DFT results

With Boltzmann equation in r2SCAN+rVV10, with S's mass set to 79, we obtain for Ga2STe2 [#9] (temperature: 300, mass of: S, mass: 79.0) a share of the lattice thermal conductivity that is tunnelling between modes at 300 K by the Boltzmann equation in r2SCAN, with one element's mass changed of 1.74 %, a share of the heat-carrying phonons' scattering that is by four-phonon collisions at 300 K by the Boltzmann equation in r2SCAN, with one element's mass changed of 11.8 %, a free path beyond which half of the heat is carried at 300 K by the Boltzmann equation in r2SCAN, with one element's mass changed of 75.8 nm, a lattice thermal conductivity along a at 300 K by the Boltzmann equation in r2SCAN, with one element's mass changed of 4.63 W/(m K), a lattice thermal conductivity along b at 300 K by the Boltzmann equation in r2SCAN, with one element's mass changed of 3.40 W/(m K) and a lattice thermal conductivity along c at 300 K by the Boltzmann equation in r2SCAN, with one element's mass changed of 5.00 W/(m K).
With r2SCAN, we obtain for Ni2O4Ti (100) [#227] a surface energy of 1.5 J/m².
Calculations on AlO4Pt [#109] with r2SCAN yield a net moment of 0.2 μB per atom.
With r2SCAN+rVV10, we obtain for CdInPSe [Pmn21] a bulk modulus of 61 GPa.
Calculations on Cd2MgTe3 [#9] with r2SCAN+rVV10 yield a largest coupling of a longitudinal thickness vibration of 0.3 %, a largest longitudinal piezoelectric strain coefficient of 3.5 pC/N, a largest longitudinal piezoelectric stress coefficient of 0.13 C/m², a largest transverse coefficient e31,f of a clamped film of 0.13 C/m², a largest longitudinal piezoelectric voltage coefficient of 43.1 mV m/N and a largest harvesting figure e31,f²/ε of 0.2 GPa.
With HSE06, with r2SCAN's spin-orbit correction, we obtain for Sb2TeSe2 [R-3m] (wavelength: 780, thickness: 2500, diameter: 30, bias: 5, gap: HSE06, bands: semilocal, permittivity: 80) (remark: with an input set by hand) a computed band gap in the photodiode of 0.50 eV.
With r2SCAN+U, we obtain for O5Ti2V [#63] an energy of formation of -3.0 eV per atom.
Calculations on Sr2Zn5Al5 [Pmmm] with anisotropic Eliashberg theory in r2SCAN yield a superconducting temperature by anisotropic Eliashberg theory in r2SCAN, with any correction for spin-orbit coupling of 0.5 K.
Calculations on the (112) surface of Nb4NiSi [P4/mcc] (no spin) with r2SCAN yield a work function of 4.1 eV.
Calculations on MgMo3S4 [P-1] with r2SCAN yield an energy of formation of -1.0 eV per atom.
With HSE06, we obtain for OTe3Zn4 [#215] a net moment of 0.0 μB per atom.
With r2SCAN, we obtain for Cr2B [I4/mcm] an energy of formation of -0.2 eV per atom.
Measurements on ZnSe0.8S0.2 (P63mc) find a band gap of 2.84 eV (nanostructure, UV-vis absorption edge). With HSE06, we obtain for ordered ZnSe0.8S0.2 [#160] a computed least direct gap of 2.40 eV and a computed band gap with spin-orbit coupling of 2.26 eV.
Calculations on chalcopyrite As2SnZn (102) [#122] with r2SCAN yield a surface energy of 0.7 J/m².
With a thermal average over PBEsol's bands (fitted to HSE06's), we obtain for Al2Ca3P4 [#15] an electrons' conductivity mass on HSE06's bands of 0.833 mₑ and a holes' conductivity mass on HSE06's bands of 0.420 mₑ.
With r2SCAN+U, with HSE06's ε∞, we obtain for Fe3Li4NiO16P4 [#6] a static permittivity of 8.
Calculations on AsInSZn [#160] with TASK yield a computed excess of the least direct gap over the band gap in TASK of 0.00 eV.
With strained cells' levels (r2SCAN, without spin-orbit coupling), we obtain for Bi2Ge3O9 [#176] a holes' deformation potential of 2.6 eV.
Calculations on Ag2BaO2 [#141] with HSE06 yield a volume of 19 Å³ per atom.
Calculations on Cr2N7Sr5 [#2] with r2SCAN, of the electrons alone, at long wavelengths yield a birefringence of 0.161 and a refractive index of 2.387.
With r2SCAN, we obtain for Cs2F6Pa [#63] a largest atomic moment of 0.80 μB, a magnetisation of 0.00 T and a lead of parallel spins over the best other order of -2 meV per magnetic atom.
Calculations on ordered Mg0.5Zn0.5O (112) [#122] with r2SCAN yield a surface energy of 1.7 J/m².
With r2SCANh, we obtain for BaTa6O16 [Amm2] an electronic permittivity of 4.74, a lowest optical vibration at Γ of -57 cm⁻¹ and a highest vibration at Γ, with the longitudinal shift of 969 cm⁻¹.
Calculations on NSnZr2 [#194] with PBEsol yield a volume of 17 Å³ per atom.